δ-gallium selenide, biaxial ε_∥ = +1.2%, (0001) plane by PBE+D3(BJ) → average volume per atom 24.9 Å³/atom [measured: unstrained GaSe (P63mc): volume 24.41 Å³/atom (diffraction)]
Ti3VC2N2 (No. 166), -1.6% uniaxial deformation along [0001] by PET-OMAD-S (machine-learned potential) → elastic strain energy 2.769 meV atom⁻¹, uniaxial tensile stress (negative in compression) -5.859 GPa
IrRh2Co9 (No. 189), biaxial ε_∥ = +0.75%, (0001) plane by LDA (remark: doubtful: the average over energy may be far from the value at the Fermi level itself, and can even change the other way) → density of states within about 0.4 eV of the Fermi energy 1.272 states/eV per atom
Ga6N5P (No. 156), biaxial ε_∥ = +3%, (0001) plane by PBEsol → (0001) out-of-plane strain -1.437 %
Sr2AsF (P4/mmm), -1% biaxial strain in the (001) plane by SevenNet-l3i5 (machine-learned potential) → average volume per atom 26.1 Å³/atom
PtPd3SiGe3 (No. 6) by LDA (remark: doubtful: it includes the strain energy of another functional's geometry) → enthalpy of formation -0.54 eV/atom
YSc2In3N6 (No. 12), +1.6% uniaxial deformation along [010] by PBEsol → maximum first-shell bond length around yttrium 2.397 Å, mean ε_trans -0.411 %
ordered Sn0.5Ge0.5O2 (No. 65), -1.5% uniaxial deformation along [010] by HSE06@PBE → computed band gap 2.42 eV
ordered Sn0.5Ge0.5O (No. 129), biaxial ε_∥ = +1.5%, (001) plane by vdW-DF-cx → elastic strain energy 4.088 meV atom⁻¹, mean biaxial stress (tension positive) 2.655 GPa
MnSe (F-43m), no spin by PBE (remark: doubtful: it includes the strain energy of another functional's geometry) → ΔE vs. FM start 917.8 meV per Mn atom
TaMn6Al3As3 (No. 187), biaxial ε_∥ = -2.4%, (0001) plane by PBEsol → average volume per atom 12.9 Å³/atom
TiPtSi (No. 62), biaxial ε_∥ = -3%, (001) plane by PBEsol → lowest optical-branch frequency at the BZ center (negative for an imaginary mode) 87.27 cm-1
Cd3Mn2Te5 (No. 166) by PBEsol (remark: not the ground state) → lowest optical-branch frequency at the BZ center (negative for an imaginary mode) 27.07 cm-1
ZnCdW2O8 (No. 3), -1.6% uniaxial deformation along [100] by PBE (remark: doubtful) → hole effective mass (harmonic mean over directions) 1.227 mₑ
AlBN2 (P3m1) by rSCAN → hole effective mass (harmonic mean over directions) 0.846 mₑ
MgAl2SnO6 (P-3m1), -2% biaxial strain in the (0001) plane by vdW-DF2 → elastic strain energy 9.137 meV atom⁻¹, mean biaxial stress (tension positive) -6.153 GPa
ScIn2GaO6 (No. 146) by PBE → incompressibility 165 GPa
ThCr2Si2-type BaPd2As2 (No. 139) by PBEsol → lattice parameter a 4.454 Å, lattice parameter c 10.46 Å, mass per unit volume 8.007 g cm⁻³, average distance from each atom to its closest neighbor 2.730 Å, d_min(As–first shell) 2.554 Å [measured: a = 4.486, c = 10.315 Å (high-temperature form, ThCr2Si2 type)]
W5GeSi2 (No. 46), biaxial ε_∥ = +1.2%, (100) plane by PBEsol → maximum first-shell bond length around tungsten 3.299 Å, (100) out-of-plane strain -0.924 %
Ti2NbVN4 (R3m), +1.5% biaxial strain in the (10-10) plane by GFN1-xTB (tight binding) → average volume per atom 8.4 Å³/atom
MnFe2PtNi8 (No. 25) by PBEsol → magnetic moment per atom 1.19 μB/atom
wurtzite lithium chloride by PBEsol → lowest optical-branch frequency at the BZ center (negative for an imaginary mode) 71.33 cm-1
InBPSb (No. 160) by PBE+D3(BJ) → isotropic aggregate V_S 2.960 km/s, Debye characteristic temperature from elastic data 349.1 K
In5P2As3 (Imm2), +2% biaxial strain in the (010) plane by r²SCAN → average volume per atom 28.1 Å³/atom